scandium(III) selenide (space group #70) by LDA (remark: doubtful: it includes the strain energy of another functional's geometry) -> formation enthalpy -1.73 eV/atom
Hf4ZrSTe9, neutral Te vacancy (site 7 of 9) in a sheet, 30-atom cell, from the pure elements by PET-MAD-S 1.6 (machine-learned potential) -> E_f 2.42 eV
RhRuSr2O6 (space group #148), neutral vacancy on the O sublattice (V_O), 30-atom cell by r2SCAN50 (remark: doubtful) -> computed width of the largest electronic gap close to E_F 4.710 eV, computed HOMO-LUMO gap 4.710 eV, net μ_spin per cell 9 μB, highest spin moment of any atom 2.877 μB
MgBa5 (space group #12), (100) face, 6.8 Å film by HSE06 -> computed E_g 0.00 eV
Mn5O8 (space group #166) by PBEsol -> electronic density of states near the Fermi level (within about 0.4 eV) 0.437 states/eV per atom, spin polarization around the Fermi energy -54.04 %, highest spin moment of any atom 3.439 μB [experiment: Mn5O8 (C2/m): ordered moment = 2.4 μB (for Mn, 9 K, neutron powder diffraction)]
ZnLaSi (space group #119) by HISS+SOC -> electronic density of states near the Fermi level (within about 0.2 eV) 0.494 states/eV per atom
CsCl-type FeCo, Nb atom occupying a Co lattice site (Nb_Co), 1 in 16 by PBEsol -> substitution energy 0.62 eV
Mn2PbBr6, I atom occupying a Br lattice site (I_Br) (next to 3 Mn) in a sheet, 1 in 18 by PBEsol -> VBM depth below vacuum 5.86 eV
Sc2InLa5O12 (space group #1) by r²SCAN -> mean atomic volume 15.9 Å³ per atom
InZr3N2 (space group #194), O atom occupying a N lattice site (O_N), 1 in 12 by PBEsol -> electronic density of states near the Fermi level (within about 0.4 eV) 0.453 states/eV per atom
RhPdZnGa (space group P4mm), (110) surface, 6.4 Å film by LDA (remark: doubtful: it includes the strain energy of another functional's geometry) -> surface formation energy 1.62 J m⁻²
Bi3Hf (space group #63) by HSE06 -> computed E_g 0.00 eV